Computed values

Formula  Symmetry  Case  Theory  Remark  Volume per atom [Å^3/atom]  observed
TiNbGaC  P-6m2  -  GGA-PBEsol  -  13.7  -
C₃H₅ClN₂S  No. 14  -  r2SCAN+D3(BJ)  -  12.1  -
Rb3OsS4  I4/mmm  -  MACE-MPA-0 (machine-learned potential)  doubtful: it relaxed to a cell whose proportions differ from the given one's by over 8%  32.7  -
hcp Mg  No. 194  -  PET-OMat-S (machine-learned potential)  -  22.7  volume = 23.79 Å³/atom (diffraction)
Mg₃CoO₆ (magnesium cobalt oxide)  No. 148  -  PET-OMat-S (machine-learned potential)  -  10.5  -
CsZnCdBO3Cl2  R3  at 0.5 GPa  GGA-PBEsol  -  23.9  -
In3P2As  I-4m2  -  PET-OMAD-S (machine-learned potential)  -  26.3  -
Sr₂ZnO₂Cl₂  No. 12  -  SevenNet-l3i5 (machine-learned potential)  -  21.2  -
Tl₂GeClBr₃  No. 71  -  GGA-PBEsol  -  31.7  -
wolframite-type NiMoO₄  -  at 20 GPa  HSE  -  9.6  -
LaMnO₃ (lanthanum manganese oxide)  No. 74  -  r²SCAN  -  12.0  LaMnO3 (Pnma): volume = 12.12 Å³/atom (diffraction)
ZrNb₄N₅ (zirconium niobium nitride)  No. 12  -  r²SCAN  -  11.1  -